First-principles data

Formula & Symmetry & Functional & Atomic volume [Å3/atom] & expt. \\
\hline
AsNa$_{3}$ & #194 & LDA & 23.3 & volume = 25.17 Å³/atom (diffraction) \\
Al$_{6}$AuSi$_{2}$ & #189 & r2SCAN & 16.5 & - \\